DFT results

Q: What does BEEF-vdW give for intermetallic TiCo in Pnma, orthorhombic?
A: The density of states N(E) averaged over approximately EF ± 0.2 eV is 0.883 states/eV per atom.

Q: What does r2SCAN0 give for vacancy-ordered double perovskite Rb₂SeBr₆ (at 2 GPa)?
A: The theoretical min. direct gap is 3.480 eV.

Task: estimate the DFT-PBEsol result for intermetallic Ag₃Cd in Pm3̄m, cubic.
Answer: min. optical phonon freq. at Γ (imag. as negative) 106.9 cm⁻¹

Task: estimate the DFT-PBEsol result for ordered Mg₀.₂Cd₀.₄Zn₀.₄O in I4̄m2, tetragonal.
Answer: formation energy per atom -1.52 eV atom⁻¹

Task: estimate the rVV10 result for C₆H₂B₂Cl₂Se₄ in P1̄, triclinic.
Answer: theoretical min. direct gap 2.704 eV

Task: estimate the LAK result for rocksalt GaTe (+0.5% uniaxial strain along [110]).
Answer: cell volume per atom 26.9 Å³ per atom
In the lab, unstrained GaTe (C2/m) shows a volume of 29.94 Å³/atom (diffraction).

Task: estimate the HSEsol+SOC result for Ge8Bi2AsP3 in Pm (on the lattice of Sn8Bi2AsP3).
Answer: density of states N(E) averaged over approximately EF ± 0.4 eV 0.272 states/eV per atom

Task: estimate the DFT-r2SCAN result for intermetallic YbFeIn₂ in Cmcm, orthorhombic (remark: doubtful).
Answer: density of states N(E) averaged over approximately EF ± 0.2 eV 1.854 states/eV per atom and spin polarisation near the Fermi level -65.99 %

Task: estimate the DFT-r2SCAN result for the hafnium vanadium nickel silicide Hf₂VNiSi₄ in Pmm2, orthorhombic.
Answer: formation energy per atom -0.34 eV atom⁻¹

Task: estimate the DFT-r2SCAN result for GaIn₅P₃Sb₃ in P3m1, trigonal.
Answer: cell volume per atom 29.3 Å³ per atom

Q: What does PET-OMat-S (machine-learned potential) give for the yttrium indium bismuth telluride YIn₂BiTe₄ in P2/m, monoclinic?
A: The modulus of rigidity (Hill average) is 16.33 GPa, the modulus of elasticity (Hill average) is 40.84 GPa, the Hill-averaged Poisson ratio is 0.251, the longitudinal sound velocity vl (polycrystalline) is 2.815 km/s, the transverse wave speed cT in a polycrystalline solid is 1.624 km/s and the Debye temperature from elastic wave velocities is 164.4 K.

Q: What does PET-OMat-S (machine-learned potential) give for intermetallic MnFe₃ in R3̄m, rhombohedral (+1.2% uniaxial strain along [0001])?
A: The total energy per atom referenced to zero strain is 1.315 meV atom⁻¹ and the applied uniaxial stress (σ > 0 for tension) is 2.989 GPa.